Simulation summary

| formula | space group | system | lab value | method | remark | result |
|---|---|---|---|---|---|---|
| CdHgSTe | R3m | - | - | PBEsol | - | G_VRH 14.00 GPa; aggregate Young's modulus Y (VRH) 38.26 GPa; single-crystal elastic constant C11 69.98 GPa; single-crystal elastic constant C12 36.46 GPa; single-crystal elastic constant C13 34.14 GPa; single-crystal elastic constant C33 80.91 GPa |
| lithium tin hydride LiSnH | P2_1/m | - | - | r²SCAN | - | E_f -0.15 eV per atom |
| alpha-VBiPbO5 | - | pressurized to 7.5 GPa | - | r²SCAN | - | lowest optical phonon frequency at Γ (imaginary shown as negative) 50.77 cm⁻¹; mean clamped-ion dielectric constant 5.514; polarization-averaged long-wavelength refractive index 2.348 |
| pyrite-type nickel disulfide | Pa-3 | - | band gap = 0.3 eV (cubic pyrite, 300 K, optical studies) | LAK | - | calculated energy band gap 0.00 eV |
| scandium ruthenium cobalt phosphide ScRuCoP2 | I-4m2 | - | - | PET-OMat-S (machine-learned potential) | - | single-crystal elastic constant C44 72.22 GPa; Poisson's ratio (Hill) 0.296; longitudinal wave velocity of the polycrystalline aggregate 6.728 km/s; transverse elastic wave velocity in the polycrystal 3.622 km/s; Debye temperature derived from elastic moduli 501.3 K |
| SrFe2Sb2 | P-3m1 | on the lattice of SrMn2Sb2 | - | LDA | - | calculated energy band gap 0.00 eV |
| BeCdSSe | P3m1 | - | - | r2SCAN+D3(BJ) | - | electron effective mass m* 0.25 mₑ |
| Al4InSb2P3 | Cm | - | - | r²SCAN | - | E_f -0.45 eV per atom |
| In4Ca2S7O | R3m | - | - | r2SCAN+D3(BJ)-ATM | doubtful: it includes the strain energy of another functional's geometry | E_f -1.35 eV per atom |
| Ra4S3O | C2/m | - | - | PET-MAD-S 1.6+D3(BJ) (machine-learned potential) | - | highest zone-center phonon frequency of the computed cell 315.6 cm⁻¹; excess enthalpy over a mechanical mixture of P63/mmc RaO and P63/mmc RaS 82.36 meV atom⁻¹ |
| intermetallic Cu3Sn | I4/mmm | - | Cu3Sn (phase not stated): resistivity = 8.93 μΩ cm (298 K) | r²SCAN | - | electrical resistivity at 300 K 5.7 micro-ohm cm |
| ZrMoSe3Te | P3m1 | - | - | rVV10 | - | E_f -0.72 eV per atom |